Simulation summary

Compound, Space group, Theory, Incompressibility [GPa], measured
AlVTi4Te2, I4/mcm, r²SCAN, 117, -
L21 InHfPd2, -, r²SCAN, 160, -
PtSi2As2, P21/c, r²SCAN+rVV10, 125, -
BaTh(PO4)2, C2/c, r²SCAN+rVV10, 80, -
V2SiB2, P-6m2, r²SCAN, 230, -
Al4NiSc2Si2, I4/mmm, r²SCAN, 110, -
MoReB, Ima2, r²SCAN, 354, -
Rb2NaAu3Bi2, C2/m, r²SCAN+rVV10, 24, -
BeB2C2, I-42d, GGA-PBE, 283, -
La2C3N6, R-3c, r²SCAN+rVV10, 70, -
Al2CoThGe, I4mm, r²SCAN, 114, -
WOs5B2, P-6m2, r²SCAN, 385, -
MgHAsO4, Pm, r²SCAN, 146, -
Ga3Mg2Lu3Li, Amm2, r²SCAN, 64, -
PtBa4N2, P2/m, r²SCAN+rVV10, 38, -
LaBC5, Cmcm, r²SCAN, 165, -
Be2NiB2, P4/mbm, GGA-PBE, 192, -
Ti3SnB4, P-6m2, r²SCAN, 192, -
CoAlB2O6, R-3, r²SCAN+U, 233, -
PtGe2, Fm-3m, r²SCAN, 131, -
Pd4In, I4/m, r²SCAN, 166, -
InYb, Pm-3m, r²SCAN, 47, -
Au4Al, I4/m, GGA-PBE, 126, -
InPd3, P63/mmc, GGA-PBE, 144, -
SnHgAg2S4, I-42m, r²SCAN+rVV10, 61, -
Al2CuLi, Fm-3m, GGA-PBE, 79, -
LaTe, P63/mmc, r²SCAN, 55, LaTe (Fm-3m): bulk modulus 60.6 GPa
Zr3Ni2S6, R3, r²SCAN, 89, -
YbZn2As2, P-3m1, r²SCAN, 68, -
Ta2CrOs, Fm-3m, r²SCAN, 276, -
Rh11Sm2, P-3m1, GGA-PBE, 177, -
Bi2InNaK2, Pmc21, r²SCAN+rVV10, 23, -